PbSi₂N₄ in Imma, #74 | MACE-MPA-0+D3(BJ) (machine-learned potential) | volume: 11 Å3/atom
Ga3AlAs4 in P3m1, +1.5% uniaxial strain along [0001], other dimensions held | GGA-PBE | E_strain: 2.139 meV per atom | uniaxial stress (+ tensile, − compressive): 1.991 GPa
Ta₂SeS in P6̄m2, #187 | r2SCAN+D3(BJ)-ATM | N(E) within ~0.2 eV of E_F: 0.608 states/eV per atom | mean Fermi speed: 5.603 10⁵ m/s
BaSr2Ge3O9 in P4/mmm | r2SCAN+rVV10 (remark: doubtful: it includes the strain energy of another functional's geometry) | enthalpy of formation: -2.5 eV per atom
V2WMoS8 in P-6m2, +1% uniaxial strain along [1-100] | PBE+D3(BJ) | magnetic moment per atom: 0.1 μB/atom
GaInN₂ in P3m1, #156 | LDA | volume: 13 Å3/atom
vacancy-ordered double perovskite cesium hexachlorostannate | PBE0@PBE | calculated bandgap: 4.8 eV [observed: band gap = 3.9 eV (vacancy-ordered double perovskite)]
indium monotelluride, two-dimensional structure | SevenNet-l3i5 (machine-learned potential) (remark: without LO-TO splitting) | ω_max(Γ): 186 cm^-1
rutile titanium dioxide in P4₂/mnm, #136, uniaxially strained by +1.5% along [001] | GFN1-xTB (tight binding) | E_strain: 1.568 meV per atom | uniaxial stress (+ tensile, − compressive): 3.545 GPa
InGaSSe in R3m, #160, uniaxially strained by +3% along [112̄0] | r2SCAN+rVV10 | calculated minimum direct band gap: 1.006 eV
InNa₃O₂ in Pmmm, #47 | GGA-PBEsol | volume: 17 Å3/atom
cubic strontium hafnate | PBE+U | calculated bandgap: 3.7 eV [observed: band gap = 6.1 eV (cubic perovskite)]
NaCaBO₃ in C2/c, #15 | r²SCAN | electron band mass: 0.53 mₑ
Cs₅Ni₂FeO₆ in I4̄2d, #122 | PBE+U | volume: 23 Å3/atom
MoIrCuAl6 in I4mm | PET-OMat-S (machine-learned potential) | volume: 17 Å3/atom
RhPd in R3̄m, #166 | GGA-PBEsol | volume: 14 Å3/atom
MoCoZn₂ in P4/mmm, #123, strained +2.25% in shear between [001] and [110] | GGA-PBE | magnetic moment per atom: 0.4 μB/atom
RuNiCuAl₂ in I4mm, #107 | GGA-PBEsol | N(E) within ~0.2 eV of E_F: 0.540 states/eV per atom
ZnPb in R3̄m, #166 | PET-OMAD-S (machine-learned potential) (remark: doubtful: it relaxed to a cell whose proportions differ from the given one's by over 8%) | volume: 24 Å3/atom
Al2AsSb in R3m, +1% biaxial strain in the (11-20) plane | PBEsol+D3(BJ) | volume: 26 Å3/atom
wurtzite indium antimonide, uniaxially strained by +0.75% along [11̄00] | r²SCAN | volume: 35 Å3/atom [observed: unstrained InSb (F-43m): volume = 34.12 Å³/atom (diffraction)]
AgCu₇O₄ in P2/m, #10, -0.75% equibiaxial strain in (010) | GGA-PBEsol | distance from Cu to its farthest first-shell neighbor: 1.845 Å | strain perpendicular to the (010) plane: 1.361 %
IrRhNiAl₃ in P4mm, #99 | GGA-PBE | calculated bandgap: 0.0 eV
titanium orthosilicate in P6₃, #173, with the lattice vectors of GeSiO₄ | GGA-PBE | nearest-neighbor distance averaged over all atoms: 1.647 Å
TiAlO₃ in R3c, #161 | SevenNet-l3i5 (machine-learned potential) | enthalpy of formation: -2.9 eV per atom
K₅AgTe₃ in P6̄2m, #189 | PET-OMat-S (machine-learned potential) (remark: without LO-TO splitting) | ω_max(Γ): 135 cm^-1
Hg₇ZnSe₃Te₅ in R3m, #160, +2.25% equibiaxial strain in (0001) | PET-OMAD-S (machine-learned potential) | volume: 32 Å3/atom
PbRe₂O₆ in R3̄m, #166, uniaxially strained by -1.2% along [0001] | GGA-PBE | lattice parameter a: 10.61 Å | lattice parameter c: 11.17 Å | density ρ: 9.270 g/cm³ | nearest-neighbor distance averaged over all atoms: 1.999 Å | minimum first-shell coordination distance d_min of Re: 1.894 Å | distance from Re to its farthest first-shell neighbor: 2.073 Å [observed: unstrained PbRe2O6 (rhombohedral phase I, R-3m): a = 10.37, c = 11.118 Å (300 K, hexagonal setting, powder XRD)]
Pt₄GeSi₃ in Pm, #6, -1.2% equibiaxial strain in (100) | LDA | N(E) within ~0.2 eV of E_F: 0.247 states/eV per atom
ScInSi₂O₇ in C2/m, #12 | LDA (remark: doubtful: it includes the strain energy of another functional's geometry) | enthalpy of formation: -3.1 eV per atom
Ti₃Co₃Ge₂Si in P6̄2m, #189 | PET-OMat-S (machine-learned potential) | volume: 13 Å3/atom
Al₃AsSb₂ in P3m1, #156 | PET-OMat-S (machine-learned potential) | volume: 28 Å3/atom